ZrGeO4 in P4/nbm; rigid-ion Morse (force field) (remark: without LO-TO splitting); highest phonon wavenumber at q = 0 (without LO–TO splitting): 942 cm-1; vs lab value: ZrGeO4 (I41/a): highest zone-centre phonon = 802 cm⁻¹ (powder, Raman spectroscopy)
Nb<sub>3</sub>Sb in Pm-3n, -3.6% biaxial strain in the (001) plane; DFT-PBE (remark: without LO-TO splitting); highest phonon wavenumber at q = 0 (without LO–TO splitting): 266 cm-1; vs lab value: unstrained Nb3Sb (Pm-3n): highest zone-centre phonon = 257 cm⁻¹ (single crystal, 283 K, Raman scattering)
Mn<sub>2</sub>Fe<sub>2</sub>PtNi<sub>3</sub> in Amm2; PET-OMat-S (machine-learned potential) (remark: without LO-TO splitting); highest phonon wavenumber at q = 0 (without LO–TO splitting): 283 cm-1
cubic KNbO<sub>3</sub>, +2% biaxial strain in the (001) plane, other dimensions held; MACE-MPA-0 (machine-learned potential) (remark: without LO-TO splitting); highest phonon wavenumber at q = 0 (without LO–TO splitting): 433 cm-1; vs lab value: unstrained KNbO3 (cubic, Pm-3m): highest zone-centre phonon = 815 cm⁻¹ (1180 K, LO3 mode, IR reflectance)
TaMo<sub>3</sub> in Pm-3m; DFT-PBE (remark: without LO-TO splitting); highest phonon wavenumber at q = 0 (without LO–TO splitting): 214 cm-1
GaBP2 in P3m1; DFT-PBEsol (remark: without LO-TO splitting); highest phonon wavenumber at q = 0 (without LO–TO splitting): 707 cm-1
rock salt ScN, -2% biaxial strain in the (001) plane; DFT-PBE (remark: without LO-TO splitting); highest phonon wavenumber at q = 0 (without LO–TO splitting): 342 cm-1; vs lab value: ScN (Fm-3m): highest zone-centre phonon = 340.7 cm⁻¹ (film, spectroscopic ellipsometry)
GaCu3 in Pm-3m; MACE-MPA-0 (machine-learned potential) (remark: without LO-TO splitting); highest phonon wavenumber at q = 0 (without LO–TO splitting): 209 cm-1